First-principles data

formula  symmetry  case  theory  volume per atom [Å³ per atom]  experiment
double perovskite Cs2InSbBr6  -  -  DFT (r2SCAN)  40  -
1T-TiSe2  P-3m1  -1% biaxial strain in the (0001) plane  vdW-DF-cx  21  unstrained TiSe2 (P-3m1): volume 21.60 Å³/atom (diffraction)
monoclinic WMoSe4  P21/m  uniaxial strain ∥ [100]: +2.4%  DFT-LDA  20  -
trigonal InGa2P3  P3m1  -  DFT-LDA  21  -
trigonal InAlN2  P3m1  -1% (0001) biaxial strain  DFT (PBE)  13  -
tetragonal zirconium(IV) selenide  P42/nmc  -  DFT-LDA  23  -
hexagonal zinc monosulfide  P63mc  -  DFT (r2SCAN)  20  volume 19.78 Å³/atom (16-layer polytype, diffraction)
InGaSb2  P3m1  -  DFT-LDA  31  -
ScGa2AlN4  P-42m  at 4 GPa  DFT (PBEsol)  12  -
monoclinic KCuH2O2  C2  external pressure of 5 GPa  PET-OMAD-S (machine-learned potential)  11  -
cubic TiMoCo4  F-43m  uniaxial strain ∥ [111]: +0.5%  EAM (force field)  13  -
cubic Al2AsP  F-43m  -  PET-OMAD-S (machine-learned potential)  22  -
Sr2ZrHfO6  I4/m  +1.5% biaxial strain in the (110) plane  DFT (PBEsol)  14  -
orthorhombic Cs3KRb2Cl3Br3  Cmm2  -  PET-OMat-S (machine-learned potential)  37  -
monoclinic NbW2Mo3  C2/m  -1.6% (010) biaxial strain  DFT (PBEsol)  15  -
cubic TaVCo4  F-43m  -  CHGNet 0.3.0 (machine-learned potential)  12  -
TiCoSi  P-62m  +1% biaxial strain in the (0001) plane  DFT (PBEsol)  13  -
ZnCdSn2O6  R3  -  DFT (PBE)  13  -
trigonal TiTa3Co8  P3m1  uniaxial strain ∥ [0001]: -1.5%  DFT-LDA  12  -
rhombohedral HfZrC2  R-3m  -  PET-OMat-S (machine-learned potential)  13  -
orthorhombic YZnIn  Imma  uniaxial strain ∥ [010]: +1.5%  CHGNet 0.3.0 (machine-learned potential)  23  -
orthorhombic CdZnF4  Cmmm  uniaxial strain ∥ [100]: -1%  PET-OMAD-S+D3(BJ) (machine-learned potential)  13  -
bridgmanite (magnesium metasilicate)  -  uniaxial strain ∥ [100]: +1.5%  DFT (PBEsol)  8  unstrained MgSiO3 (Pnma): volume 8.12 Å³/atom (diffraction)
Er2Mn7P4  Pmn21  -  DFT (PBE)  14  -